Computed values

We ran LDA on Mg/Zr co-substituted wurtzite GaN with cation-site fractions of 25% Mg and 25% Zr (stress-free, one quasi-random Ga24Mg12Zr12N48 cell) (remark: not checked against measurements) and found that its lattice constant a is 3.328 Å and its lattice constant c is 5.119 Å.

When Sc- and Nb-codoped o-HfO2 (Pca2₁), Sc at 12.5% and Nb at 12.5% of the cation sublattice (stress-free, one quasi-random Hf24Sc4Nb4O64 cell) is calculated with HSE06 (remark: not checked against measurements), the lattice constant a is 5.234 Å, the lattice constant b is 5.006 Å and the lattice constant c is 5.043 Å.

We ran LDA on Mg/Si co-substituted wurtzite AlN with cation-site fractions of 8.33% Mg and 8.33% Si ((0001) film at -2% biaxial strain, one quasi-random Al40Mg4Si4N48 cell) (remark: not checked against measurements) and found that its lattice constant a is 3.032 Å and its lattice constant c is 5.013 Å.

We ran r²SCAN+rVV10 on anatase TiO2 with 1 La for Ti and 1 Ta for Ti in 8 formula units (lowest arrangement found, stress-free, space group P1, the ideal anatase cell's axes a ≤ b) (remark: not checked against measurements) and found that its lattice constant a is 3.771 Å, its lattice constant b is 3.804 Å, its lattice constant c is 10.476 Å, its volume per formula unit is 37.56 Å³ and its largest deviation of a cell angle from 90° is 1.3 degrees.

When rutile-phase TiO2 with 1 substitutional Hf on the Ti sublattice per 8-formula-unit supercell ((110) film clamped to the lattice of MoO2, space group Cm, the ideal rutile cell's axes a ≤ b) is calculated with LDA (remark: not checked against measurements; for one orientation of the dopants), the lattice constant a is 4.740 Å, the lattice constant b is 4.740 Å, the lattice constant c is 2.758 Å, the volume per formula unit is 30.96 Å³ and the largest deviation of a cell angle from 90° is 2.2 degrees.

We ran LDA on Pca2₁ ZrO2 with 6.25% Ga on cation sites, compensated by vacancies on 1.56% of O sites ((001) film at +3% biaxial strain, one quasi-random Zr30Ga2O63 cell) (remark: not checked against measurements) and found that its lattice constant a is 5.353 Å, its lattice constant b is 5.157 Å and its lattice constant c is 4.936 Å.

We ran r²SCAN+rVV10 on layered hexagonal Al0.83Sc0.17N doped with 33.3 cat% Ga, held flat (stress-free, one quasi-random Al24Ga16Sc8N48 cell) and found that its lattice constant a is 3.368 Å and its lattice constant c is 4.363 Å.

We ran r2SCAN on a random wurtzite Ga0.5In0.5N alloy and found that its lattice constant a is 3.363 Å, its lattice constant c is 5.445 Å, its mean Ga-N bond length is 1.970 Å and its mean In-N bond length is 2.146 Å.

When (Ca, Hf)-codoped AlN in the rocksalt structure (4.17% and 4.17% of cation sites, respectively) (stress-free, one quasi-random Al44Ca2Hf2N48 cell) is calculated with r2SCAN (remark: not checked against measurements), the lattice constant a is 4.110 Å.

When Ge-substituted Al0.75Sc0.25N in the zinc blende structure, 12.5% of cation sites, charge-balanced by empty cation sites (4.17% of cation sites) (stress-free, one quasi-random Al28Sc12Ge6N48 cell) is calculated with PBEsol (remark: not checked against measurements), the lattice constant a is 4.512 Å.

In the lab, TaRh3 (Pm-3m) shows a = 3.86 Å. We ran PBEsol on L12 TaRh3 and found that its lattice constant a is 3.847 Å.

In the lab, LiMg2Ga (Fm-3m) shows a = 6.569 Å (diffraction). We ran RPBE on LiMg2Ga in Fm-3m, No. 225 and found that its lattice constant a is 6.761 Å.

When rutile TiO2 with 1 Sn for Ti in 8 formula units ((110) film at 0% biaxial strain, space group C2/m, the ideal rutile cell's axes a ≤ b) is calculated with r²SCAN+rVV10 (remark: not checked against measurements), the lattice constant a is 4.610 Å, the lattice constant b is 4.610 Å, the lattice constant c is 2.983 Å, the volume per formula unit is 31.69 Å³ and the largest deviation of a cell angle from 90° is 0.1 degrees.

When wurtzite AlN in which Be replaces 18.8% of the cations and 6.25% of the N sites are left vacant for charge compensation (stress-free, one quasi-random Al39Be9N45 cell) is calculated with r²SCAN+rVV10 (remark: not checked against measurements), the lattice constant a is 3.086 Å and the lattice constant c is 4.907 Å.

Measurements on MoNi3 (Pmmn) find a = 4.228, b = 5.064, c = 4.448 Å (diffraction, on the paper's own axes). When MoNi3 in Pmmn (with the a axis shorter than b) is calculated with PBEsol, the lattice constant a is 4.1782 Å, the lattice constant b is 4.9678 Å and the lattice constant c is 4.4061 Å.

We ran PBEsol on Ca/Si co-substituted wurtzite Al0.75Sc0.25N with cation-site fractions of 4.17% Ca and 4.17% Si (stress-free, one quasi-random Al32Sc12Si2Ca2N48 cell) (remark: not checked against measurements) and found that its lattice constant a is 3.245 Å and its lattice constant c is 5.009 Å.

Experiment gives CuGa2 (P4/mmm) a = 2.83, c = 5.839 Å (diffraction). We ran RPBE on theta-CuGa2 in P4/mmm and found that its lattice constant a is 2.894 Å and its lattice constant c is 5.913 Å.

When layered hexagonal (held flat) AlN with La on 16.7% of the cation sites (clamped to the wurtzite phase's (0001) plane at +3% biaxial strain, one quasi-random Al40La8N48 cell) is calculated with LDA (remark: not checked against measurements), the lattice constant a is 3.321 Å and the lattice constant c is 4.659 Å.

When Ce-substituted Pca2₁ ZrO2, 6.25% of cation sites ((001) film at +2% biaxial strain, one quasi-random Zr30Ce2O64 cell) is calculated with r²SCAN+rVV10 (remark: not checked against measurements), the lattice constant a is 5.394 Å, the lattice constant b is 5.189 Å and the lattice constant c is 5.050 Å.

Experiment gives TiSi2 (Cmcm) a = 3.55, b = 13.49, c = 3.55 Å (film, X-ray diffraction, on the paper's own axes). When C49 titanium disilicide is calculated with r2SCAN, the lattice constant a is 3.527 Å, the lattice constant b is 13.5142 Å and the lattice constant c is 3.565 Å.

We ran LDA on rutile-structured TiO2 with Ti-site co-substitution of 1 Al and 1 V per 16-f.u. supercell (lowest arrangement found, stress-free, space group Cm, the ideal rutile cell's axes a ≤ b) (remark: not checked against measurements) and found that its lattice constant a is 4.542 Å, its lattice constant b is 4.542 Å, its lattice constant c is 2.908 Å, its volume per formula unit is 29.99 Å³ and its largest deviation of a cell angle from 90° is 0.4 degrees.

When Pca2₁ Hf0.5Zr0.5O2 with 12.5% Sb on cation sites, compensated by vacancies on 3.12% of O sites (stress-free, one quasi-random Hf14Zr14Sb4O62 cell) is calculated with r2SCAN (remark: not checked against measurements), the lattice constant a is 5.345 Å, the lattice constant b is 5.085 Å and the lattice constant c is 5.112 Å.

We ran HSE06 on polar orthorhombic (Pca21) Hf0.5Zr0.5O2 with N on 3.12% of the anion sites and compensating vacancies on 1.56% of the O sites (stress-free, one quasi-random Hf16Zr16O61N2 cell) (remark: not checked against measurements) and found that its lattice constant a is 5.251 Å, its lattice constant b is 5.048 Å and its lattice constant c is 5.089 Å.

When sphalerite-structure Al0.67Sc0.33N:In (12.5 at.% of cations) (stress-free, one quasi-random Al26Sc16In6N48 cell) is calculated with r2SCAN (remark: not checked against measurements), the lattice constant a is 4.612 Å.